Compound	Symmetry	Case	Theory	Volume [Å³ per atom]	expt.
MnP-type tungsten monophosphide	Pnma, No. 62	+1% strain applied along the [100] axis	r²SCAN+SOC	14.6	unstrained WP (Pnma): volume 14.39 Å³/atom (diffraction)
ordered Ba3Mo0.5W0.5O6	R-3, No. 148	-	HSE06	18.3	-
NbRuCuAl	F-43m	-	PET-OMAD-S (machine-learned potential)	14.2	-
PtS	P42/mmc	-1% uniaxial strain along [100]	HSE06	18.5	unstrained PtS (P42/mmc): volume 18.36 Å³/atom (diffraction)
germanium monophosphide	R3m, No. 160	-	rVV10	22.6	GeP (C2/m): volume 20.75 Å³/atom (90 K, diffraction)
SrCaCdI6	P312, No. 149	-	r²SCAN+D4	41.6	-
AlB3P2As2	P3m1, No. 156	(0001) in-plane biaxial strain of +1%	HSE06	14.8	-
ordered Cd0.75Zn0.25Se	P3m1, No. 156	-	HISS	27.0	-